First-principles data

## GeSiN2O (Cm)
AM05 results
mean atomic volume: 13.0 Å^3/atom

## Cr3Ru3P2 (Pm), +1% biaxial strain in the (010) plane
DFT-PBEsol results
mean atomic volume: 12.5 Å^3/atom

## AlGa2P3 (Cc)
DFT-PBEsol results
mean atomic volume: 20.2 Å^3/atom

## cubic TiSnO3
DFT-PBEsol results
mean atomic volume: 11.8 Å^3/atom

## Ge2ScGaSe5 (P3m1)
rev-vdW-DF2 results
mean atomic volume: 22.8 Å^3/atom

## Ni3Ru3Fe2 (Pmmm), uniaxial [010] strain of +2.4%
PET-OMat-S (machine-learned potential) results
mean atomic volume: 12.3 Å^3/atom

## NiCoRuSi6 (P3m1)
PET-OMat-S (machine-learned potential) results
mean atomic volume: 13.8 Å^3/atom

## MnFeNi6 (P4/mmm), +1.2% biaxial strain in the (110) plane
MACE-MPA-0 (machine-learned potential) results
mean atomic volume: 11.5 Å^3/atom

## WGe2SiO8 (Immm), +1.2% isotropic strain within the (001) plane
DFT (LDA) results
mean atomic volume: 9.7 Å^3/atom

## gamma-La, pressure: 4 GPa
SCAN results
mean atomic volume: 33.7 Å^3/atom
experimental value: La (Fm-3m) at ambient pressure: volume = 37.03 Å³/atom (diffraction)

## Ge3STe2 (P-3m1)
PET-OMAD-S (machine-learned potential) results
mean atomic volume: 23.4 Å^3/atom

## ordered In0.4Ga0.6N (C2)
GFN1-xTB (tight binding) results
mean atomic volume: 14.4 Å^3/atom

## BiSbSe2Te (R3m)
PBE+D3(BJ) results
mean atomic volume: 28.9 Å^3/atom

## ordered Hf0.25Zr0.5Ti0.25Si2 (Amm2)
MACE-MPA-0 (machine-learned potential) results
mean atomic volume: 16.0 Å^3/atom

## ordered Hg0.5Zn0.5Te (R3m)
Stillinger-Weber (force field) results
mean atomic volume: 30.9 Å^3/atom

## ordered GeS0.5Se0.5 (P4/nmm)
DFT-PBEsol results
mean atomic volume: 20.2 Å^3/atom

## ordered GaTe0.75S0.25 (Cmmm)
DFT-PBE results
mean atomic volume: 27.3 Å^3/atom

## ZnCd2NiMg2 (F222), uniaxial [100] strain of +1%
DFT (r2SCAN) results
mean atomic volume: 17.8 Å^3/atom

## ordered Mg0.5Zn0.5Sn2O5 (Amm2), -1% isotropic strain within the (001) plane
PET-OMat-S (machine-learned potential) results
mean atomic volume: 13.4 Å^3/atom

## AlTl2 (I4/mmm)
PET-OMat-S (machine-learned potential) results
mean atomic volume: 27.1 Å^3/atom

## Pt3IrSi4 (Pm), uniaxial [001] strain of -2%
PET-OMat-S (machine-learned potential) results
mean atomic volume: 15.0 Å^3/atom

## In2Mg2O5 (P63/mmc), +1% isotropic strain within the (11-20) plane
PET-MAD-S 1.6 (machine-learned potential) results
mean atomic volume: 13.1 Å^3/atom

## Al5C3N (P63/mmc)
DFT-PBEsol results
mean atomic volume: 11.1 Å^3/atom
experimental value: Al5C3N (P63mc): volume = 11.22 Å³/atom (diffraction)

## ordered NbW0.5Mo0.5S4 (P3m1), +2% isotropic strain within the (0001) plane
PBE+D3(BJ) results
mean atomic volume: 18.6 Å^3/atom

## SnZnAg2S4 (Pmn21)
PET-MAD-S 1.6 (machine-learned potential) results
mean atomic volume: 23.0 Å^3/atom

## GaBP2 (P3m1)
DFT (LDA) results
mean atomic volume: 15.3 Å^3/atom

## OsIrLi2O6 (R-3), -1% isotropic strain within the (0001) plane
SevenNet-0 (machine-learned potential) results
mean atomic volume: 10.0 Å^3/atom

## V3Li3S5Se (Cm), +1.5% isotropic strain within the (001) plane
DFT-PBEsol results
mean atomic volume: 15.0 Å^3/atom

## ZrMnO3 (R3c), -2% isotropic strain within the (0001) plane
rigid-ion Morse (force field) results
mean atomic volume: 12.1 Å^3/atom

## SnGe3Si2N8 (Pm)
DFT-PBEsol results
mean atomic volume: 12.3 Å^3/atom

## Cu3Ag3N2 (P-4m2), uniaxial [110] strain of +0.75%
DFT-PBE results
mean atomic volume: 17.1 Å^3/atom

## InMgRbP2 (P-4m2)
DFT-PBEsol results
mean atomic volume: 30.2 Å^3/atom